Computed values

| compound | space group | theory | unit-cell parameter a [Å] | c [Å] | lab value |
|---|---|---|---|---|---|
| CsYTe3O8 | R-3 | r2SCAN0 | 7.272 | 29.021 | a = 7.377, c = 28.933 Å (298 K, diffraction) |